r2SCAN+rVV10 predicts that a neutral tungsten-site vacancy (VW) in monoclinic LiFeW2O8 (C2/c, no. 15) (vs. pure elements, 48 atoms/cell) (remark: not the ground state; doubtful: it includes the strain energy of another functional's geometry) has an E_form of 14.5 eV.

r2SCAN meta-GGA predicts that monoclinic Ga5AlP4Sb2 (Cm, no. 8) has a ρ of 4.462 g cm⁻³, an average nearest-neighbor distance of 2.407 Å, a lattice parameter a of 20.90 Å, a lattice constant b of 4.021 Å, a lattice parameter c of 6.979 Å and a lattice angle β of the conventional cell of 109.4 °.

r2SCAN+D3(BJ)-ATM predicts that Hf substituting for Bi (3-fold site) in Bi2TeO5 (Aem2) (1 in 8) has a ΔE_sub of -5.0 eV.

DFT (PBEsol) predicts that hexagonal HfAuAl (P-6m2, no. 187) (remark: without LO-TO splitting) has an ω_max(Γ) of 336 cm^-1.

Experimentally, HfS1.6Se0.4 (alloy, P-3m1) has a band gap of 1.73 eV (300 K, optical absorption edge). HSE06+D3(BJ) gives trigonal ordered HfS1.6Se0.4 (P3m1, no. 156) a computed largest Eg near the Fermi energy of 1.348 eV and a computed E_LUMO − E_HOMO of 1.348 eV.

DFT (PBEsol) gives a (0001) film of BaSn3 (about 8 Å thick, with Ge for the outermost Sn) (remark: doubtful) an electronic DOS in a window of about ±0.2 eV centered on the Fermi energy of 0.814 states/eV per atom.

r2SCAN meta-GGA gives a neutral tin-site vacancy (VSn) in tetragonal La2Ga2Sn (P4/mbm, no. 127) (30-atom supercell) an electronic DOS in a window of about ±0.4 eV centered on the Fermi energy of 0.642 states/eV per atom.

rev-vdW-DF2 gives the (11-20) surface plane of rhombohedral LaAg2Zn (R-3m, no. 166) (thickness t = 6.9 Å) a computed band gap of 0.0 eV.

PET-OMat-S (machine-learned potential) gives orthorhombic Sc3BiTe2 (Immm, no. 71) a formation energy per atom of -1.0 eV per atom.

In experiments on LaCuO3 (R-3c), a = 5.499, c = 13.217 Å (trigonal). r2SCAN meta-GGA gives rhombohedral LaCuO3 a lattice parameter a of 5.496 Å, a lattice parameter c of 13.16 Å, a ρ of 7.247 g cm⁻³, an average nearest-neighbor distance of 2.053 Å and an average nearest-neighbor distance around La (CN = 9) of 2.637 Å.

HSE12s gives the neutral vacancy (VHg) in β-Hg (vs. pure elements, 32 atoms/cell) (remark: doubtful: it includes the strain energy of another functional's geometry) an E_form of 0.0 eV.

r2SCAN meta-GGA gives monoclinic Ca2Ag7AuP4 (Pm, no. 6) a V/N of 19 Å³ per atom.